| Formula | Symmetry | System | Theory | Remark | Result | experiment |
|---|---|---|---|---|---|---|
| ZnPt₂Rh | Cmmm, #65 | -3% (001) biaxial strain | PBEsol | without LO-TO splitting | ω_max(Γ) 256 1/cm | - |
| Mn₂As₇P | P1, #1 | - | r2SCAN | - | V/N 18 Å³ per atom | - |
| orthorhombic OsB₂ | Pmmn, #59 | - | PBEsol | - | electrical resistivity at 300 K 25 μΩ cm | resistivity 36 μΩ cm (orthorhombic, ceramic, 300 K, four-probe ac resistivity) |
| InNa₃I₂Cl₄ | P1̄, #2 | +3% (001) biaxial strain | HSE06 | - | strain perpendicular to the (001) plane -2.191 % | - |
| AlCuNiZr | F4̄3m, #216 | - | WC | - | V/N 14 Å³ per atom | - |
| brownmillerite In₂Sr₂O₅ | Ima2, #46 | under uniaxial strain of +1.6% in the [100] direction, other dimensions fixed | PBEsol | - | lowest zone-center optical phonon frequency (negative if imaginary) 35.28 1/cm | - |
| PtW | Pmma, #51 | - | TM | - | D(E) averaged from about 0.4 eV below to about 0.4 eV above E_F 0.603 states/eV per atom | - |
| YSeI | Pmmn, #59 | -1% (001) biaxial strain | HSE06+BSE | - | binding energy of the first direct exciton 0.416 eV; BSE refractive index at 589 nm 2.568 | - |